DFT results

PBEsol run on rocksalt InN (space group Fm-3m) finished: B_0 = 179 GPa [lab value: bulk modulus 163 GPa (rock-salt, high-pressure phase, zero-pressure value, energy-dispersive XRD)]
PET-OMAD-S (machine-learned potential) run on rocksalt KI finished: atomic volume = 43.0 A^3/atom [lab value: volume 44.09 Å³/atom (diffraction)]
PET-OMAD-S (machine-learned potential) run on cubic YPt2Sn (space group Fm-3m) finished: elastic stiffness c11 = 143.7 GPa, elastic stiffness c12 = 124.4 GPa, elastic stiffness c44 = -25.35 GPa
PET-OMAD-S (machine-learned potential) run on MgCuSn (space group F-43m) (remark: without LO-TO splitting) finished: highest phonon wavenumber at q = 0 (without LO–TO splitting) = 229 1/cm
PBEsol run on cubic Ga4SbP3 (space group P-43m) finished: Hill-averaged shear modulus G_H = 45.20 GPa, Young's modulus (Voigt–Reuss–Hill average) = 112.5 GPa, highest Γ-point phonon frequency of the simulation cell = 335.4 1/cm, energy relative to the composition-weighted average of GaSb and GaP in their F-43m forms = 60.42 meV/atom, Poisson's ratio ν_H in the Hill approximation = 0.245, calculated Vickers hardness (empirical relation) = 6.826 GPa
PET-OMat-S (machine-learned potential) run on hexagonal LaScO3 (space group P-6m2) finished: atomic volume = 18.9 A^3/atom [lab value: LaScO3 (Pnma): volume 13.31 Å³/atom (diffraction)]
HSE06@PBE run on trigonal B8P7N (space group P3m1) finished: computed bandgap energy = 1.46 eV
r2SCAN run on A15 V3Ir (space group Pm-3n) finished: density of states N(E) averaged over approximately E_F ± 0.2 eV = 0.509 states/eV per atom